First-principles data

formula; symmetry; system; measured; theory; remark; result
bismuth aluminum oxide (Bi3AlO6); Cm; -; -; SCAN; -; mean electron mass 0.79 electron masses
AlB3N2As2; Pmm2; -; -; DFT-LDA; -; mean electron mass 0.46 electron masses
Hf6VSiC4; P-6m2; -; -; PET-OMat-S (machine-learned potential); -; "shear modulus (Hill average) 104.3 GPa; Young's modulus (Hill average) 257.2 GPa; elastic constant C11 306.2 GPa; elastic constant C12 89.71 GPa; elastic constant C13 93.31 GPa; elastic constant C33 277.0 GPa"
Li2FeP2S6; P312; -; -; GGA-PBE; -; volume 19.2 Å³ per atom
TiSi3O8; P-4; -; -; PBE0; -; calculated band gap 6.88 eV
lithium bismuth titanium oxide (LiBiTi2O6); Pmm2; under uniaxial strain of -1.2% in the [100] direction; -; GGA-PBE; doubtful; hole mass (harmonic mean over directions) 1.784 m_e
ZnI2O6; P21; +1.5% biaxial strain in the (001) plane; -; GGA-PBEsol; -; "energy relative to the unstrained cell 0.832 meV/atom; mean in-plane stress, positive in tension 0.862 GPa"
Cs2AgSbCl6 double perovskite; Fm-3m; -; -; GGA-PBEsol; -; calculated band gap 1.12 eV
In3GaSe3S; P3m1; +2.4% biaxial strain in the (0001) plane, other dimensions held; -; r2SCAN+rVV10; -; "energy relative to the unstrained cell 9.816 meV/atom; mean in-plane stress, positive in tension 2.271 GPa"
magnesium hafnium titanium oxide (MgHfTiO5); Amm2; (100) biaxial strain, ε = -2%; -; GGA-PBEsol; -; volume 12.0 Å³ per atom
ordered InAs0.75P0.25; P-43m; (001) biaxial strain, ε = +1.6%; -; GFN1-xTB (tight binding); -; volume 27.9 Å³ per atom
vanadium chromium oxide (VCr2O6); P42/mnm; -; -; GGA-PBE; doubtful: it includes the strain energy of another functional's geometry; energy of formation -2.15 eV per atom
ZrRuBi intermetallic; P-62m; P = 4 GPa; -; GGA-PBEsol; -; "lattice constant a 6.858 Å; lattice constant c 4.245 Å; density 11.56 g/cm³; mean distance to the nearest neighbour 2.760 Å; shortest distance from Ru to its first shell of neighbours 2.667 Å; longest distance from Ru to its first shell of neighbours 3.327 Å"
gallium aluminum antimonide (GaAl2Sb3); Imm2; -; -; GGA-PBE; -; volume 30.1 Å³ per atom
B20 MnSi; -; (001) biaxial strain, ε = +0.5%; unstrained MnSi (P213): volume 11.82 Å³/atom (diffraction); MACE-MPA-0 (machine-learned potential); -; volume 11.9 Å³ per atom
TiGe3O8; Immm; -; -; HSE; -; calculated band gap 3.37 eV
SnSSe; P-3m1; -; -; PBE0@PBE; -; calculated smallest direct gap 2.529 eV
ordered Ga0.25Al0.75N; Pm; (010) biaxial strain, ε = -1%; Ga0.25Al0.75N (alloy, wurtzite, P63mc): band gap 5.25 eV (film, 300 K, deep-UV photoluminescence); HSE06@PBE; -; calculated smallest direct gap 4.984 eV
ordered Hf0.5Zr0.5Se2; -; two-dimensional crystal; -; DFT-LDA; doubtful: the gap is so narrow that the bands may be inverted; hole mass (harmonic mean over directions) 0.156 m_e
gallium nickel oxide (GaNiO3); R-3; -; -; GGA-PBE; not the ground state; net moment 0.00 μB per atom
rubidium yttrium sulfide (RbYS2); R-3m; under biaxial strain of +2% in the (11-20) plane, other dimensions fixed; RbYS2 (R-3m): band gap 4.04 eV (doped, band edge in photoluminescence excitation); GGA-PBEsol; -; calculated band gap 2.25 eV
1T-NbTe2; P-3m1; +3.38% shear strain between [1-100] and [0001]; -; r²SCAN; -; "density of states within about 0.2 eV of the Fermi level 0.606 states/eV per atom; mean Fermi velocity 4.864 10⁵ m/s"
chromium niobium sulfide (CrNbS4); Cmmm; under uniaxial strain of -1% in the [001] direction; -; PET-OMat-S (machine-learned potential); -; volume 19.2 Å³ per atom
Cr2MnPt3Ni2 intermetallic; Cmmm; -; -; DFT-LDA; not the ground state; net moment 0.75 μB per atom